Zn2Sc6O (space group Fm-3m) | GGA-PBEsol | Poisson's ratio (Voigt–Reuss–Hill average): 0.226 | isotropic aggregate V_P: 6.066 km/s | polycrystalline transverse sound velocity: 3.611 km/s | Debye temperature Θ_D from the average sound velocity: 453.3 K
WHfSi2 (space group Imm2) | GGA-PBEsol | Poisson's ratio (Voigt–Reuss–Hill average): 0.377 | isotropic aggregate V_P: 4.652 km/s | polycrystalline transverse sound velocity: 2.070 km/s | Debye temperature Θ_D from the average sound velocity: 277.0 K
Sc6Al2CO (space group Fm-3m) | HSE | Poisson's ratio (Voigt–Reuss–Hill average): 0.181 | isotropic aggregate V_P: 8.172 km/s | polycrystalline transverse sound velocity: 5.101 km/s | Debye temperature Θ_D from the average sound velocity: 645.9 K
Mn2CuSi (space group P4/mmm) | GGA-PBEsol | Poisson's ratio (Voigt–Reuss–Hill average): 0.279 | isotropic aggregate V_P: 6.590 km/s | polycrystalline transverse sound velocity: 3.646 km/s | Debye temperature Θ_D from the average sound velocity: 535.0 K
PdIn2 (space group Fm-3m) | PET-OMAD-S (machine-learned potential) | Poisson's ratio (Voigt–Reuss–Hill average): 0.386 | isotropic aggregate V_P: 3.539 km/s | polycrystalline transverse sound velocity: 1.526 km/s | Debye temperature Θ_D from the average sound velocity: 184.8 K
Cu3BiS4 (space group P-43m) | GGA-PBEsol | Poisson's ratio (Voigt–Reuss–Hill average): 0.404 | isotropic aggregate V_P: 4.253 km/s | polycrystalline transverse sound velocity: 1.707 km/s | Debye temperature Θ_D from the average sound velocity: 213.1 K
MgInGa4S8 (space group F-43m) | GGA-PBEsol | Poisson's ratio (Voigt–Reuss–Hill average): 0.399
Na3AgF3Br (space group Pm-3m) | HSE | Poisson's ratio (Voigt–Reuss–Hill average): 0.290 | isotropic aggregate V_P: 3.989 km/s | polycrystalline transverse sound velocity: 2.170 km/s | Debye temperature Θ_D from the average sound velocity: 277.3 K
TaNiGa (space group F-43m) | optB88-vdW | Poisson's ratio (Voigt–Reuss–Hill average): 0.277 | isotropic aggregate V_P: 5.123 km/s | polycrystalline transverse sound velocity: 2.843 km/s | Debye temperature Θ_D from the average sound velocity: 376.4 K
Nb3W5 (space group Im-3m) | GGA-PBEsol | Poisson's ratio (Voigt–Reuss–Hill average): 0.315 | isotropic aggregate V_P: 5.234 km/s | polycrystalline transverse sound velocity: 2.719 km/s | Debye temperature Θ_D from the average sound velocity: 357.6 K
B2 AlRu (space group Pm-3m) | PET-OMAD-S (machine-learned potential) | Poisson's ratio (Voigt–Reuss–Hill average): 0.292 | isotropic aggregate V_P: 6.453 km/s | polycrystalline transverse sound velocity: 3.499 km/s | Debye temperature Θ_D from the average sound velocity: 492.4 K; vs lab value: Poisson's ratio 0.28 (polycrystal, experimental column of Table 8)
Ti3InB (space group Pm-3m) | HSE | Poisson's ratio (Voigt–Reuss–Hill average): 0.192 | isotropic aggregate V_P: 7.133 km/s | polycrystalline transverse sound velocity: 4.404 km/s | Debye temperature Θ_D from the average sound velocity: 575.3 K